Simulation summary

diamond (C), biaxially strained by -2% in the (001) plane
functional: GLLB-SC
calculated energy band gap: 5.04 eV
experimental value: unstrained C (diamond, Fd-3m): band gap = 5.33 eV

Hf2TiC2N (P3m1)
functional: PBEsol
ρ0λ within the basal plane: 12.42 10⁻¹⁶ Ω m²
ρλ along the c-axis: 19.68 10⁻¹⁶ Ω m²
Poisson's ratio (Voigt–Reuss–Hill average): 0.198
longitudinal acoustic velocity (polycrystalline average): 6.912 km/s
polycrystalline transverse sound velocity: 4.239 km/s
elastic Debye temperature θD: 621.6 K

cubic SnNb3
functional: AM05
remark: doubtful: it includes the strain energy of another functional's geometry
formation enthalpy: -0.22 eV/atom
experimental value: NbSn0.3333 (alloy, Pm-3n): formation enthalpy = -21.59 kJ/mol, or -0.1678 eV/atom (298 K, Knudsen effusion mass spectrometry at high temperature)

fluorite-type Al2Pt (Fm-3m), external pressure of 3 GPa
functional: PET-OMat-S (machine-learned potential)
volume per atom: 17.2 Å³/atom
experimental value: Al2Pt (Fm-3m) at ambient pressure: volume = 17.20 Å³/atom (diffraction)

ordered CuIn0.5Ga0.5O2 (R-3m), constrained to the Cu2InAlO4 lattice
functional: PBEsol
mean nearest-neighbor separation: 1.881 angstrom
mean Ga-site bond distance (CN = 6): 2.015 angstrom

θ-Al2Cu (I4/mcm)
functional: PBEsol
cell parameter a: 5.996 angstrom
c: 4.832 angstrom
volumetric mass density: 4.492 g/cm^3
mean nearest-neighbor separation: 2.511 angstrom
experimental value: a = 6.063, c = 4.872 Å (CuAl2 type (tI12)), density = 4.34 g/cm³ (θ, tetragonal)

ordered Sr0.75Ca0.25O (Pm-3m)
functional: rigid-ion Morse (force field)
enthalpy of mixing ΔH_mix from the Fm-3m end members SrO and CaO: 39.70 meV/atom

bcc Na, external pressure of 2 GPa
functional: PBEsol
cell parameter a: 3.926 angstrom
volumetric mass density: 1.262 g/cm^3
mean nearest-neighbor separation: 3.400 angstrom
smallest first-neighbour distance of sodium: 3.400 angstrom
longest center-to-vertex distance in the Na coordination polyhedron: 3.400 angstrom
volumetric strain: -16.61 %
experimental value: Na (bcc, Im-3m) at ambient pressure: density = 0.97 g/cm³; Na (cI2, Im-3m) at ambient pressure: a = 4.291 Å

rock-salt BaTe (Fm-3m), -0.75% uniaxial strain along [110]
functional: MACE-MPA-0 (machine-learned potential)
volume per atom: 44.3 Å³/atom
experimental value: unstrained BaTe (Fm-3m): volume = 42.62 Å³/atom (diffraction)

cubic perovskite HgCsF3
functional: HSE06@PBE
calculated smallest valence-to-conduction band gap at the same k-point: 4.970 eV

B11 AgTi, biaxially strained by -1.5% in the (001) plane
functional: MACE-MPA-0 (machine-learned potential)
E(ε) − E(0): 2.629 meV/atom
mean in-plane stress (negative in compression): -1.628 GPa

ZnSiN2 (P3m1), biaxially strained by +2% in the (0001) plane
functional: PET-OMat-S (machine-learned potential)
volume per atom: 11.1 Å³/atom

Ga2AlP2Sb (I-4m2)
functional: LDA
remark: without LO-TO splitting
highest phonon wavenumber at q = 0 (without LO–TO splitting): 418 cm^-1

C15 Zn2Zr (Fd-3m)
functional: r2SCAN
density of electronic states g(E) within roughly 0.2 eV on either side of the Fermi level: 1.202 states/eV per atom

HfNbN2 (P-6m2)
functional: SevenNet-0 (machine-learned potential)
compression modulus: 288 GPa

zinc carbide Zn2C (Fm-3m)
functional: PET-MAD-S 1.6 (machine-learned potential)
volume per atom: 11.3 Å³/atom

HfTiN2 (P-6m2)
functional: r2SCAN
room-temperature resistivity: 24.3 μΩ·cm

calcium zinc nitride Ca2ZnN2 (I4/mmm)
functional: PBEsol
wavenumber of the lowest-lying optical phonon at the Brillouin zone centre (negative if imaginary): 163.1 cm^-1
orientation-averaged phonon thermal conductivity at 300 K: 11.24 W/mK
phonon thermal conductivity κph in the plane normal to c at 300 K: 9.860 W/mK
lattice thermal conductivity in the c direction at 300 K: 14.00 W/mK
directionally averaged lattice thermal conductivity at 300 K without isotope scattering: 11.97 W/mK

indium scandium nitride InSc2N3 (P3m1)
functional: PET-OMat-S (machine-learned potential)
volume per atom: 15.1 Å³/atom

titanium niobium carbide TiNbC2 (P4/mmm), (1,1) superlattice
functional: PBEsol
phonon-limited in-plane resistivity ρab at 300 K: 16.52 μΩ·cm
c-axis electron-phonon resistivity at 300 K: 15.01 μΩ·cm
e-ph coupling constant: 0.521
electronic mean free path ℓ at 300 K: 6.365 nm

lanthanum scandium oxide LaScO3 (P-6m2)
functional: vdW-DF-C09
compression modulus: 115 GPa

rock-salt NaCl (Fm-3m)
functional: AM05
volume per atom: 23.0 Å³/atom
experimental value: volume = 22.43 Å³/atom (298 K, diffraction)

sphalerite-type CdTe
functional: PBEsol
directionally averaged hole effective mass (harmonic mean): 0.140 m0
experimental value: hole mass = 0.66 m_e (zincblende)

wurtzite GaN (P63mc), -2.25% biaxial strain in the (0001) plane
functional: PBEsol
cell parameter a: 3.111 angstrom
c: 5.245 angstrom
volumetric mass density: 6.324 g/cm^3
mean nearest-neighbor separation: 1.920 angstrom
smallest first-neighbour distance of nitrogen: 1.920 angstrom
longest center-to-vertex distance in the N coordination polyhedron: 1.943 angstrom
experimental value: unstrained GaN (hexagonal, P63mc): a = 3.19, c = 5.19 Å; unstrained GaN (wurtzite, P63mc): density = 6.15 g/cm³

cubic ZnSe, (110) in-plane biaxial strain of +3%, no out-of-plane cell relaxation
functional: PBEsol
mean nearest-neighbor separation: 2.477 angstrom
smallest first-neighbour distance of selenium: 2.477 angstrom
longest center-to-vertex distance in the Se coordination polyhedron: 2.497 angstrom

cesium mercury bromide CsHgBr3 (Pm-3m)
functional: SCAN
formation enthalpy: -1.24 eV/atom

zinc-blende BAs, external pressure of 7.5 GPa
functional: GW (G₀W₀@PBE)
calculated energy band gap: 1.73 eV
experimental value: BAs (zincblende, F-43m) at ambient pressure: band gap = 1.82 eV

InGaBP3 (P3m1)
functional: PBE
remark: doubtful: the gap is so narrow that the bands may be inverted
electron effective mass m*: 0.15 m0

niobium oxide NbO (Pm-3m), external pressure of 6 GPa
functional: PET-OMAD-S (machine-learned potential)
longitudinal acoustic velocity (polycrystalline average): 7.569 km/s
polycrystalline transverse sound velocity: 4.076 km/s
elastic Debye temperature θD: 591.8 K
experimental value: NbO (ordered defect NaCl, Pm-3m) at ambient pressure: Debye temperature = 657 K (calorimetric, extrapolated to 0 K)

Al2GaNP2 (P3m1), biaxially strained by -0.75% in the (0001) plane
functional: PBEsol
remark: without LO-TO splitting
highest phonon wavenumber at q = 0 (without LO–TO splitting): 576 cm^-1

B1 RbCl
functional: PBE
C44: 5.22 GPa
Poisson's ratio (Voigt–Reuss–Hill average): 0.272
longitudinal acoustic velocity (polycrystalline average): 3.024 km/s
polycrystalline transverse sound velocity: 1.693 km/s
elastic Debye temperature θD: 167.4 K
experimental value: C44 = 4.93 GPa (NaCl structure, single crystal, 4.2 K, adiabatic), Poisson's ratio = 0.297 (rock salt, 295 K, Hill average from single-crystal stiffnesses, ultrasonic pulse), longitudinal speed of sound = 3.09 km/s (B1, polycrystal), transverse speed of sound = 1.643 km/s (rock salt, 295 K, Hill average from single-crystal stiffnesses, ultrasonic pulse), Debye temperature = 169 K (NaCl structure, 298 K, from elastic constants, from room-temperature elastic constants)

Na2Zn intermetallic (I4/mcm), constrained to the Na2Au lattice
functional: PBEsol+D3(BJ)
calculated energy band gap: 0.00 eV